Simulation summary

| Compound | Symmetry | Case | Theory | Volume [Å3/atom] | expt. |
|---|---|---|---|---|---|
| Y2TiAlO6 | P4/mmm | - | SevenNet-l3i5 (machine-learned potential) | 11.0 | - |
| ordered Hf0.5Ti0.5O2 | Pc | (001)-plane biaxial strain: +0.5% | PET-OMat-S (machine-learned potential) | 11.1 | - |
| TaN | P63/mmc | - | r2SCAN+rVV10 | 10.8 | volume = 9.89 Å³/atom (diffraction) |
| GdCrB3C | Pbam | - | PBE+U | 9.6 | - |
| open-framework Si (Si24) | Cmcm | - | Tersoff (force field) | 22.0 | Si (Fd-3m): volume = 20.02 Å³/atom (298 K, diffraction) |
| SrSiN2 | P4/nmm | - | PET-MAD-S 1.6 (machine-learned potential) | 12.6 | SrSiN2 (P21/c): volume = 13.71 Å³/atom (150 K, diffraction) |
| Pb7S5Te2 | C2/m | -0.75% strain applied along the [010] axis | PET-OMat-S (machine-learned potential) | 29.3 | - |
| tetragonal perovskite KNbO3 | - | -1.5% strain applied along the [110] axis | DFT-PBEsol | 12.7 | unstrained KNbO3 (P4mm): volume = 12.98 Å³/atom (diffraction) |
| ordered In0.5Ga0.5P | Pmmn | - | PET-OMat-S (machine-learned potential) | 19.2 | - |
| ZrTaCN | P4/mmm | - | DFT (r2SCAN) | 11.6 | - |
| ordered Sn0.25Si0.75O2 | P1 | - | DFT-PBEsol | 18.9 | - |
| tetragonal WO3 | P4/ncc | - | DFT-PBEsol | 13.6 | volume = 13.74 Å³/atom (diffraction) |